Simulation summary

With N12, we obtain for CdBeO2 [P-4m2] (remark: doubtful) a low-frequency dielectric constant of 10.5. Calculations on Ga3N2P [I-4m2] with HISS yield a volume of 13.7 Å^3/atom. Calculations on MoW2Ta2 [I4mm] (uniaxial strain ∥ [100]: +2%) with r²SCAN yield a lowest optical phonon frequency at Γ (imaginary shown as negative) of 93.12 1/cm. Calculations on GaInAs2O8 [P-1] with MACE-MPA-0 (machine-learned potential) (remark: without LO-TO splitting) yield a top zone-centre optical mode of 738 1/cm. With WC, we obtain for 4H-ZnS [P63mc] (+1.6% uniaxial strain along [0001]) an E_strained − E_unstrained of 1.907 meV/atom and a uniaxial stress (tension positive) of 1.875 GPa. With HSE, we obtain for Sr4Br3Cl5 [Pm] a highest zone-center phonon frequency of the computed cell of 198.9 1/cm and an energy relative to the composition-weighted average of SrBr2 and SrCl2 in their Pnma forms of 8.448 meV/atom. Calculations on ZnCuAgGeSe4 [I-4] with r2SCANh yield a calculated Eg (direct) of 0.935 eV. Calculations on HgPb2SeTe2 [P1] with HSE12s yield a volume of 32.9 Å^3/atom. With SevenNet-0 (machine-learned potential), we obtain for SrHOI [P6_3mc] an incompressibility of 31 GPa. With SOGGA, we obtain for SnAu8 [I4/mmm] a ΔHf of -0.04 eV per atom. Calculations on CuSr2O3 [Immm] ((001) biaxial strain, ε = +2.4%) with HSE12 yield a calculated electronic band gap of 0.00 eV. Experimentally, unstrained CuSr2O3 (single-chain cuprate, Immm) has a band gap of 1.5 eV. Calculations on TaKO3 [Pm-3m] (under +1.8% shear between [001] and [110]) with GGA-PBEsol yield an average high-frequency dielectric constant of 5.462 and a mean long-wavelength refractive index of 2.337. Experiment gives unstrained TaKO3 (Pm-3m) an electronic permittivity of 4.592. Experiment gives unstrained TaKO3 (cubic, Pm-3m) a refractive index of 2.24 (single crystal, at 623 nm). Calculations on Sn2CaSb [P4/mmm] ((001) biaxial strain, ε = -4.5%) with GGA-PBEsol yield a volume of 25.4 Å^3/atom. With r²SCAN, we obtain for C15 Co2La a ΔHf of 0.08 eV per atom. Calculations on GeSSe [Cc] with LDA yield a volume of 23.6 Å^3/atom. Calculations on beta-HgS [F-43m] (-0.5% uniaxial strain along [001]) with HSEsol yield a volume of 25.1 Å^3/atom. In experiments on unstrained HgS (F-43m), the volume is 25.05 Å³/atom (diffraction). Calculations on In2MoNaF6 [Fm-3m] with SevenNet-0 (machine-learned potential) (remark: without LO-TO splitting) yield a top zone-centre optical mode of 466 1/cm. With r²SCAN, we obtain for CuHg2GaTe2S2 [C2] a mass density of 6.723 g cm⁻³, a mean nearest-neighbor separation of 2.456 Å, a unit cell dimension a of 13.46 Å, a b-axis length of 5.925 Å, a c of 5.856 Å and an angle β between the conventional lattice vectors a and c of 115.4 degrees. Calculations on ScZn2Sb [I4/mmm] with GGA-PBEsol yield a volume of 18.6 Å^3/atom. Calculations on AlInMgO4 [R3m] (uniaxial strain ∥ [0001]: +1%) with MACE-MPA-0 (machine-learned potential) yield a volume of 11.6 Å^3/atom. Calculations on AuPdAgZr [Pmmm] (same cell size and shape as ZrRhPdAu) with r2SCAN+SOC yield a near-Fermi-level density of states (DOS, window half-width ≈ 0.2 eV) of 1.278 states/eV per atom and a ⟨vF⟩ of 2.291 10⁵ m/s. With r²SCAN, we obtain for akimotoite (MgSiO3) [R-3] ([1-100] axis strained by +1.5%, remaining dimensions unchanged) a calculated electronic band gap of 6.85 eV. In experiments on unstrained MgSiO3 (enstatite, Pbca), the band gap is 8.8 eV (300 K, normal-incidence specular reflectance). With GGA-PBEsol, we obtain for InZnScLu [I4/mmm] ((110) biaxial strain, ε = -1.5%) a calculated electronic band gap of 0.00 eV. With r²SCAN, we obtain for Hf2MnRh [P4/mmm] (remark: doubtful) a ⟨vF⟩ of 3.157 10⁵ m/s. With HSE, we obtain for MoHgF6 [R-3m] a calculated electronic band gap of 0.92 eV. Calculations on AlAuHf [P6_3/mmc] with GGA-PBEsol yield a ΔHf of -0.57 eV per atom. With GGA-PBEsol, we obtain for ZnCo4Mn3 [R-3m] a ΔHf of 0.00 eV per atom. Calculations on GaAu2Y3 [P4/mmm] (uniaxial strain ∥ [100]: -0.75%) with GGA-PBEsol yield a near-Fermi-level density of states (DOS, window half-width ≈ 0.2 eV) of 0.580 states/eV per atom, an E_strained − E_unstrained of 0.235 meV/atom and a uniaxial stress (tension positive) of -0.617 GPa. Calculations on Na3In2GaO6 [C2/m] with r²SCAN yield a CBM effective mass of 0.30 mₑ. Calculations on SnIn [Pm-3m] with GGA-PBEsol yield a near-Fermi-level density of states (DOS, window half-width ≈ 0.2 eV) of 0.535 states/eV per atom, a ⟨vF⟩ of 13.01 10⁵ m/s, a direction-averaged ωp of 10.51 eV and a direction-averaged ρλ of 6.609 10⁻¹⁶ Ω m². Calculations on Al2GaScN4 [Pmm2] ((001) biaxial strain, ε = +2%) with r²SCAN yield an E_strained − E_unstrained of 5.902 meV/atom and a ⟨σ∥⟩ (tension positive) of 3.944 GPa. With GGA-PBEsol, we obtain for AgCdZr4 [P4/mmm] a near-Fermi-level density of states (DOS, window half-width ≈ 0.2 eV) of 0.929 states/eV per atom, a polycrystalline shear modulus in the Voigt-Reuss-Hill approximation of 31.29 GPa, an E_Hill of 84.63 GPa, a stiffness matrix element C11 of 135.2 GPa, a stiffness matrix element C12 of 49.61 GPa and a stiffness matrix element C13 of 96.47 GPa.